DFT results

Task: estimate the r2SCAN result for Cd3HgZn2Se6 (Cm).
Answer: E_form -0.68 eV/atom

Task: estimate the MACE-MPA-0 (machine-learned potential) result for Mg3FeTe4 (P-4m2) (+3.6% biaxial strain in the (110) plane).
Answer: ΔE vs. the undeformed cell 10.68 meV atom⁻¹ and average of the two in-plane principal stresses (tension taken as positive) 1.436 GPa

Task: estimate the optB88-vdW result for ordered Ge0.0625Si0.9375 (Amm2) (+1% biaxial strain in the (010) plane).
Answer: hole eff. mass (directional harmonic avg.) 0.224 m0

Task: estimate the PBEsol result for MgHfO3 (magnesium hafnate) (R3c).
Answer: E_form -3.30 eV/atom

Q: What does PET-MAD-S 1.6 (machine-learned potential) give for HfScW2Mo2 (Imm2)?
A: The minimum optical phonon frequency ω_min at the Γ point (imaginary modes negative) is 131.2 cm^-1.

Task: estimate the PBE result for Sm2NiC4 (Ibam).
Answer: E_form -0.20 eV/atom

Task: estimate the vdW-DF-C09 result for GeBiSbSe4 (R3m).
Answer: density of states within about 0.2 eV of the Fermi energy 0.357 states/eV per atom

Q: What does PBE give for TiMoAlC (P-3m1) (+3% biaxial strain in the (0001) plane)?
A: The density of states within about 0.2 eV of the Fermi energy is 0.293 states/eV per atom.

Task: estimate the SevenNet-0+D3(BJ) (machine-learned potential) result for KLiTaNbO6 (R3).
Answer: average volume per atom 12.5 A^3/atom

Task: estimate the PBEsol result for Zr4Co2In5 (P2/m) (+1.5% biaxial strain in the (001) plane).
Answer: average volume per atom 20.0 A^3/atom

Task: estimate the PBEsol result for CoMnP (P-62m).
Answer: average volume per atom 10.9 A^3/atom
In the lab, CoMnP (Pnma) shows a volume of 11.64 Å³/atom (diffraction).

Task: estimate the PBE+D3(BJ) result for SnSeTe (P3m1) (-2% biaxial strain in the (0001) plane).
Answer: cell parameter a 4.037 Å, lattice parameter c 5.754 Å, volumetric mass density 6.650 g/cm3, avg. NN distance r_NN 2.858 Å and shortest Te–neighbor distance in the first coordination shell 2.940 Å

Task: estimate the GFN1-xTB (tight binding) result for ordered Si0.75Sn0.25 (P-4m2).
Answer: average volume per atom 24.1 A^3/atom

Task: estimate the PBE result for AlSc2N3 (I4/mmm).
Answer: incompressibility 202 GPa

Q: What does PET-OMAD-S+D3(BJ) (machine-learned potential) give for w-aluminum nitride (+1.5% biaxial strain in the (0001) plane, other dimensions held)?
A: The ΔE vs. the undeformed cell is 7.165 meV atom⁻¹ and the average of the two in-plane principal stresses (tension taken as positive) is 7.188 GPa.

Task: estimate the PBEsol result for TaWC2 (Pmm2).
Answer: density of states within about 0.2 eV of the Fermi energy 0.617 states/eV per atom and average Fermi velocity 3.710 10⁵ m/s

Task: estimate the PBEsol result for Ba2HfTiO6 (Fm-3m).
Answer: E_form -3.35 eV/atom

Task: estimate the PET-OMAD-S+D3(BJ) (machine-learned potential) result for GaAlNP (P3m1) (+2% biaxial strain in the (0001) plane, other dimensions held).
Answer: minimum optical phonon frequency ω_min at the Γ point (imaginary modes negative) 116.2 cm^-1

Task: estimate the PBE result for Cs2HfI6 (cesium hafnium iodide) (Fm-3m) (+3% biaxial strain in the (110) plane, other dimensions held).
Answer: ΔE vs. the undeformed cell 3.861 meV atom⁻¹ and average of the two in-plane principal stresses (tension taken as positive) 0.386 GPa

Q: What does PBE give for Ba3CdV2O9 (P-3m1) (on the lattice of Ba3CdTa2O9)?
A: The avg. NN distance r_NN is 2.114 Å and the ⟨d_NN⟩ (V site, 6-fold coordination) is 1.989 Å.

Q: What does PET-MAD-S 1.6 (machine-learned potential) give for Ga2AlAs2Bi (I-4m2) (remark: without LO-TO splitting)?
A: The top zone-centre optical mode is 354 cm^-1.

Task: estimate the HSE06 result for V2O5 (vanadium pentoxide) (P-1) (+3% biaxial strain in the (100) plane, other dimensions held).
Answer: computed VBM–CBM gap 3.04 eV
Experiment gives unstrained V2O5 (Pmmn) a band gap of 2.23 eV.

Q: What does HSE06@PBE give for CdZrCSe (P3m1) (on the lattice of MgZrCSe)?
A: The computed smallest valence-to-conduction band gap at the same k-point is 1.414 eV.

Q: What does PBE give for GeSi5 (Pm) (+3.6% shear strain between [010] and [001])?
A: The hole eff. mass (directional harmonic avg.) is 0.198 m0.

Q: What does PBEsol give for HfWCo (Fmmm) (+0.75% biaxial strain in the (100) plane)?
A: The average volume per atom is 15.3 A^3/atom.

Q: What does PBE give for Au2CuSn3 (C2/m) (+2% uniaxial strain along [010]) (remark: doubtful)?
A: The ΔE vs. the undeformed cell is 0.523 meV atom⁻¹.

Task: estimate the r2SCAN result for dhcp aluminum.
Answer: density of states within about 0.2 eV of the Fermi energy 0.364 states/eV per atom and average Fermi velocity 13.57 10⁵ m/s

Task: estimate the PBEsol result for Sc2Ni2SnTe (R3m).
Answer: average volume per atom 18.5 A^3/atom

Q: What does PW91 give for cesium silver indium chloride double perovskite (Fm-3m) (+4.5% biaxial strain in the (001) plane, other dimensions held)?
A: The computed VBM–CBM gap is 1.09 eV.

Task: estimate the r2SCAN result for ScGa4Al3N8 (Pm) (-2% uniaxial strain along [100]).
Answer: cell parameter a 5.416 Å, lattice constant b 3.213 Å, lattice parameter c 10.39 Å, volumetric mass density 4.747 g/cm3, avg. NN distance r_NN 1.916 Å and shortest Sc–neighbor distance in the first coordination shell 2.011 Å

Q: What does vdW-DF give for La2ScAlO6 (P4/mmm)?
A: The m_e* is 0.70 m0.

Task: estimate the PBEsol result for Ca2NF (calcium nitride fluoride) (P-3m1).
Answer: m_e* 0.36 m0